Computed values

| compound | symmetry | system | observed | method | remark | result |
|---|---|---|---|---|---|---|
| half-Heusler titanium cobalt antimonide | - | biaxially strained by +2.4% in the (001) plane | unstrained TiCoSb (half-Heusler C1b, F-43m): hole mass 1.9 m_e (single crystal, heavy holes, ARPES) | DFT (PBEsol) | - | harmonic mean of the directional hole effective masses 0.730 m_0; ΔE vs. the undeformed cell 17.30 meV atom⁻¹; direction-averaged in-plane stress σ_ip (positive for tension) 6.977 GPa |
| zinc-blende BP | F-43m | +3.38% shear strain between [110] and [001] | - | optB88-vdW | - | harmonic mean of the directional hole effective masses 0.308 m_0; ΔE vs. the undeformed cell 7.620 meV atom⁻¹; shearing stress (τ) 5.971 GPa |
| ordered In0.25Al0.75P | #160 | - | - | rSCAN | - | harmonic mean of the directional hole effective masses 0.366 m_0 |
| Al3PAs2 | #156 | (10-10)-plane biaxial strain: +2%, cell clamped out of plane | - | WC | - | harmonic mean of the directional hole effective masses 0.265 m_0 |
| NaNCO | #160 | under 5 GPa | - | PW91 | - | harmonic mean of the directional hole effective masses 2.186 m_0 |
| LuVS4 | #141 | - | - | DFT (PBE) | - | harmonic mean of the directional hole effective masses 1.154 m_0 |
| HfNiGe | #216 | (001)-plane biaxial strain: -3.6%, cell clamped out of plane | - | DFT (r2SCAN) | - | harmonic mean of the directional hole effective masses 0.489 m_0; ΔE vs. the undeformed cell 56.46 meV atom⁻¹; direction-averaged in-plane stress σ_ip (positive for tension) -16.44 GPa |
| Ba2PCl | #166 | - | - | DFT (PBEsol) | doubtful | harmonic mean of the directional hole effective masses 1.325 m_0 |
| zincblende zinc selenide | - | under 1 GPa | ZnSe (zincblende, F-43m) at ambient pressure: hole mass 0.6 m_e (300 K) | GLLB-SC | - | harmonic mean of the directional hole effective masses 0.274 m_0 |
| wurtzite aluminum arsenide | #186 | - | AlAs (F-43m): shear modulus 44 GPa, Young's modulus 116 GPa | DFT (PBEsol) | - | harmonic mean of the directional hole effective masses 0.280 m_0; G_VRH 38.20 GPa; isotropic Young's modulus in the Voigt–Reuss–Hill (VRH) scheme 97.43 GPa; elastic stiffness constant C11 128.5 GPa; elastic stiffness constant C12 50.40 GPa |
| antifluorite lithium selenide | #225 | biaxially strained by +1.5% in the (001) plane | - | DFT (LDA) | - | harmonic mean of the directional hole effective masses 0.535 m_0; ΔE vs. the undeformed cell 1.701 meV atom⁻¹; direction-averaged in-plane stress σ_ip (positive for tension) 1.187 GPa |
| HfSiC2 | #156 | - | - | DFT (LDA) | - | harmonic mean of the directional hole effective masses 0.786 m_0; G_VRH 64.00 GPa; isotropic Young's modulus in the Voigt–Reuss–Hill (VRH) scheme 171.6 GPa; elastic stiffness constant C11 298.9 GPa; elastic stiffness constant C12 106.2 GPa |
| Li8Se3O | Pm-3m | - | - | RPBE | doubtful | harmonic mean of the directional hole effective masses 0.890 m_0 |
| potassium tetrabromopalladate(II) (K2PdBr4) | #123 | +3% axial strain in the [001] direction | - | DFT (PBEsol) | doubtful | harmonic mean of the directional hole effective masses 3.503 m_0 |
| SrMg2N2 | #164 | (0001)-plane biaxial strain: +1.6%, cell clamped out of plane | - | DFT (LDA) | - | harmonic mean of the directional hole effective masses 0.425 m_0; ΔE vs. the undeformed cell 5.580 meV atom⁻¹; direction-averaged in-plane stress σ_ip (positive for tension) 4.008 GPa |
| antifluorite Rb2Te | Fm-3m | - | - | PBE+D3(BJ) | doubtful | harmonic mean of the directional hole effective masses 2.250 m_0 |
| CaZn2P2 | #164 | - | - | BLYP | - | harmonic mean of the directional hole effective masses 0.221 m_0 |
| MgZn2Te3 | #156 | - | - | DFT (r2SCAN) | - | harmonic mean of the directional hole effective masses 0.282 m_0 |
| InGa2P3 | I-4m2 | - | - | DFT (PBEsol) | - | harmonic mean of the directional hole effective masses 0.181 m_0; G_VRH 43.92 GPa; isotropic Young's modulus in the Voigt–Reuss–Hill (VRH) scheme 110.9 GPa; elastic stiffness constant C11 144.5 GPa; elastic stiffness constant C12 30.04 GPa |
| cubic BAs | F-43m | +1.2% biaxial strain in the (111) plane | - | DFT (r2SCAN) | - | harmonic mean of the directional hole effective masses 0.219 m_0; ΔE vs. the undeformed cell 4.470 meV atom⁻¹; direction-averaged in-plane stress σ_ip (positive for tension) 4.327 GPa |
| BNO4 | I-4 | - | - | PBE+D3(BJ) | doubtful | harmonic mean of the directional hole effective masses 2.690 m_0 |
| zinc-blende ZnS | F-43m | - | hole mass 0.59 m_e (zincblende, 300 K) | PW91 | - | harmonic mean of the directional hole effective masses 0.369 m_0 |
| wurtzite cadmium sulfide | - | - | hole mass 0.8 m_e (density-of-states) | DFT (LDA) | - | harmonic mean of the directional hole effective masses 0.294 m_0 |
| zincite (zinc oxide) | - | under 8 GPa | ZnO (wurtzite, P63mc) at ambient pressure: hole mass 0.59 m_e (single value) | GLLB-SC | - | harmonic mean of the directional hole effective masses 0.685 m_0 |
| NaCl-type barium telluride | - | biaxially strained by +2% in the (001) plane | - | DFT (PBEsol) | - | harmonic mean of the directional hole effective masses 0.364 m_0; G_VRH 16.93 GPa; isotropic Young's modulus in the Voigt–Reuss–Hill (VRH) scheme 42.11 GPa; ΔE vs. the undeformed cell 7.493 meV atom⁻¹; direction-averaged in-plane stress σ_ip (positive for tension) 1.496 GPa |
| rock-salt MgSe | Fm-3m | +3% uniaxial strain along [110], other dimensions held | - | RPBE+D3+SOC | - | harmonic mean of the directional hole effective masses 0.338 m_0; ΔE vs. the undeformed cell 6.589 meV atom⁻¹; stress along the uniaxial loading direction (positive for tension) 3.353 GPa |
| K4Cl3F | #221 | - | - | LAK | doubtful | harmonic mean of the directional hole effective masses 4.485 m_0 |
| InAl2P2Sb | I-4m2 | - | - | DFT (LDA) | - | harmonic mean of the directional hole effective masses 0.211 m_0 |
| K3Sb | P63/mmc | - | - | BLYP+D3(BJ) | doubtful | harmonic mean of the directional hole effective masses 1.343 m_0 |
| rocksalt cesium fluoride | - | biaxially strained by -3% in the (001) plane | - | DFT (PBEsol) | - | harmonic mean of the directional hole effective masses 1.567 m_0; ΔE vs. the undeformed cell 10.77 meV atom⁻¹; direction-averaged in-plane stress σ_ip (positive for tension) -2.151 GPa |
| Ga3BP4 | #215 | - | - | DFT (PBEsol) | - | harmonic mean of the directional hole effective masses 0.326 m_0; G_VRH 64.74 GPa; isotropic Young's modulus in the Voigt–Reuss–Hill (VRH) scheme 159.6 GPa; highest Γ-point phonon frequency of the simulation cell 588.4 cm^-1; ΔH_mix relative to BP (F-43m) and GaP (F-43m) 131.6 meV atom⁻¹; Hill-averaged Poisson ratio 0.233 |
| ordered Rb0.5Li0.5I | #123 | - | - | DFT (r2SCAN) | - | harmonic mean of the directional hole effective masses 0.942 m_0 |